| crystal | space group | case | measured | method | remark | result |
|---|---|---|---|---|---|---|
| orthorhombic InNi₂Sb | Immm | at 4 GPa | - | PW91 | - | mean density of states in a window of roughly ±0.2 eV centred on EF 0.540 states/eV per atom; average band velocity magnitude at EF 4.745 10⁵ m/s |
| cubic platinum ditelluride | Fd3̄m | - | PtTe2 (P-3m1): volume 24.43 Å³/atom (diffraction) | DFT (LDA) | - | average volume per atom 28 Å³ per atom |
| WMoTe4 | - | sheet | - | DFT-r2SCAN | - | ionization potential 4.9 eV |
| trigonal Al₂BiLaO₆ | P3̄m1 | - | - | DFT-PBE | - | directionally averaged hole effective mass (harmonic mean) 1.998 m₀ |
| lead iodide | - | free-standing 2D crystal | - | DFT-r2SCAN | - | EA 3.8 eV |
| rhombohedral Be₄CdS₃Se₂ | R3m | - | - | r2SCAN+rVV10 | - | directionally averaged hole effective mass (harmonic mean) 0.691 m₀ |
| rhombohedral Fe₂HfO₆Sr | R3 | +3% biaxial strain in the (0001) plane, other dimensions held | - | MACE-MPA-0 (machine-learned potential) | - | strain energy 24.76 meV atom⁻¹; mean biaxial stress (tension positive) 10.21 GPa |
| orthorhombic GeO₆Si₂ | C222 | - | - | DFT-PBEsol | - | average volume per atom 15 Å³ per atom |
| orthorhombic FH₃HgMg | Amm2 | - | - | HSEsol | - | calculated minimum vertical band gap 1.465 eV |
| SSeSn | - | free-standing 2D crystal, +1% biaxial strain in its plane | - | DFT-PBEsol | - | strain energy 1.795 meV atom⁻¹; avg. in-plane σ2D (tension > 0) 0.827 N/m |
| CsBaBr3 | Pnma | - | - | MACE-MPA-0 (machine-learned potential) | without LO-TO splitting | highest Γ-point phonon frequency 152 1/cm |
| cubic AlMn₂Nb | Fm3̄m | - | - | DFT-PBEsol | - | magnetization M 0.5 μ_B/atom |
| tantalum diselenide | - | free-standing 2D crystal | - | rev-vdW-DF2 | - | electron work function 5.5 eV |
| InGaO2 | R3m | - | - | PBE+D4 | - | mean density of states in a window of roughly ±0.2 eV centred on EF 0.123 states/eV per atom |
| trigonal CdS₃Se₃Zn₅ | P3m1 | +0.75% shear strain between [1-100] and [11-20] | - | optB88-vdW | - | electron band mass 0.11 m₀ |
| trigonal ordered AlSe₀.₇₅S₀.₂₅ | P3m1 | +2.4% biaxial strain in the (0001) plane | - | MACE-MPA-0+D3(BJ) (machine-learned potential) | - | strain energy 8.668 meV atom⁻¹; mean biaxial stress (tension positive) 2.218 GPa |
| La2RuAlO6 | P4/mmm | - | - | DFT-PBE | - | mean density of states in a window of roughly ±0.2 eV centred on EF 0.354 states/eV per atom |
| orthorhombic Ge₃Si₂Sn | Imm2 | -1% uniaxial strain along [001] | - | optB88-vdW | - | strain energy 0.624 meV atom⁻¹; uniaxial stress (tension positive) -0.817 GPa |
| orthorhombic ordered Zr₀.₅Ti₀.₅Si₂ | Pmmn | +3% biaxial strain in the (010) plane | - | DFT-r2SCAN | - | maximum distance from Si to its first-shell neighbors 2.887 Å; relative change in the (010) interplanar spacing -1.437 % |
| HfNbN2 | P-6m2 | - | - | DFT-PBEsol | - | length of lattice vector a 3.023 Å; c-axis lattice parameter 5.498 Å; density 11.43 g/cm^3; avg. NN distance rNN 2.210 Å |
| trigonal C₆Si₅Ta | P31m | - | - | GFN1-xTB (tight binding) | - | mean density of states in a window of roughly ±0.4 eV centred on EF 0.359 states/eV per atom; arithmetic mean of the Voigt and Reuss shear moduli 81.45 GPa; Hill-averaged Young's modulus 213.4 GPa; single-crystal elastic constant C11 294.6 GPa; single-crystal elastic constant C12 141.4 GPa; single-crystal elastic constant C13 112.8 GPa |
| orthorhombic copper antimony diselenide | Pmn2₁ | - | - | PBE+D3(BJ) | - | length of lattice vector a 3.601 Å; b-axis lattice constant 12.38 Å; c-axis lattice parameter 3.787 Å; density 6.751 g/cm^3; avg. NN distance rNN 2.637 Å |
| tetragonal barium iron niobate | P4/mmm | +3% biaxial strain in the (001) plane | - | DFT-PBEsol | not the ground state | magnetization M 0.4 μ_B/atom |
| TaNb5C6 | P-6 | -2% biaxial strain in the (0001) plane | - | DFT-PBEsol | - | average volume per atom 12 Å³ per atom |
| orthorhombic CCo₂OPb | Fmmm | - | - | DFT-PBE | - | magnetization M 0.0 μ_B/atom |
| monoclinic Co₄CuRu | C2/m | -2.4% uniaxial strain along [100] | - | DFT-PBE | - | length of lattice vector a 8.274 Å; b-axis lattice constant 2.554 Å; c-axis lattice parameter 7.148 Å; density 9.696 g/cm^3; avg. NN distance rNN 2.480 Å; shortest Ru–neighbor distance in the first coordination shell 2.481 Å |
| rhombohedral CHf₇N₆ | R3̄m | +2% biaxial strain in the (0001) plane, other dimensions held | - | DFT-PBEsol | - | mean density of states in a window of roughly ±0.4 eV centred on EF 0.292 states/eV per atom; strain energy 17.79 meV atom⁻¹; mean biaxial stress (tension positive) 12.07 GPa |
| potassium chloride | - | - | band gap 8.5 eV (rock-salt, approximate) | DFT-PBEsol | - | calculated minimum vertical band gap 5.074 eV |
| YIn2Al2N5 | Cm | +2% uniaxial strain along [010] | - | DFT-PBE | - | maximum distance from Al to its first-shell neighbors 2.004 Å; average strain perpendicular to the loading direction -0.589 % |
| Sr2PtSeO6 | C2/m | on the lattice of Sr2PtTeO6 | - | HSE06@PBE | - | calculated band gap 3.5 eV |
| GeSi4 | R3m | +1.5% biaxial strain in the (0001) plane | - | Tersoff (force field) | - | strain energy 5.881 meV atom⁻¹; mean biaxial stress (tension positive) 3.002 GPa |
| rhombohedral AlGa₃In₃Sb₇ | R3m | -2% uniaxial strain along [0001] | - | DFT-PBE | - | strain energy 3.117 meV atom⁻¹; uniaxial stress (tension positive) -1.479 GPa |